## Ti2Al3 (space group R-3m), on the lattice of Co2Al3
DFT (PBEsol) results
product of resistivity and electron mean free path along the c direction: 11.73 10⁻¹⁶ Ω m²

## Ru7Co intermetallic (space group Im-3m)
DFT (PBE) results
density of states within about 0.2 eV of the Fermi energy: 1.898 states/eV per atom
spin polarization near the Fermi level: -2.96 %
maximum site-projected spin moment: 1.686 μB

## magnesium cobalt oxide (Mg3Co5O8) (space group Pm)
DFT (PBE) results
remark: not the ground state
theoretical E_gap: 0.00 eV

## ordered Si0.25Ge0.75 (space group P-4m2), (001) plane strained biaxially by +3.6%
DFT-LDA results
remark: without LO-TO splitting
ω_max(Γ): 382 cm^-1

## RuPtRh2Al8 intermetallic (space group C2/m)
r2SCAN meta-GGA results
remark: doubtful: it includes the strain energy of another functional's geometry
formation energy: -0.70 eV/atom

## Ge7C (space group Amm2)
DFT (PBEsol) results
remark: without LO-TO splitting
ω_max(Γ): 541 cm^-1

## In6GaSb7 (space group R3m)
SevenNet-0 (machine-learned potential) results
lowest zone-center optical phonon frequency (negative if imaginary): 17.70 cm^-1

## cuprite (Cu2O), uniaxial ε_[001] = +1.5%, ε⊥ = 0
PBE+D3(BJ) results
remark: without LO-TO splitting
ω_max(Γ): 632 cm^-1
experiment: unstrained Cu2O (cuprite, Pn-3m): highest zone-centre phonon 605 cm⁻¹ (single crystal, infrared reflectance with Kramers-Kronig transformation)

## Sr3MgPtO6 (space group R-3c), -0.8% uniaxial strain along [1-100]
HSE06@PBE results
theoretical E_gap: 4.59 eV

## indium gallium aluminum oxide (In2GaAlO6) (space group R3)
SevenNet-0+D3(BJ) (machine-learned potential) results
formation energy: -2.04 eV/atom

## MgAlSe2I (space group P2/m), +5.4% shear strain between [001] and [010]
PBE0@PBE results
remark: doubtful: the k-points may have missed a band edge, or a crossing of bands
theoretical E_gap: 2.66 eV

## Ge3Si3N8 (space group Imm2), -1% biaxial strain in the (001) plane
DFT (PBE) results
maximum distance from Ge to its first-shell neighbors: 2.025 angstrom
strain perpendicular to the (001) plane: 0.774 %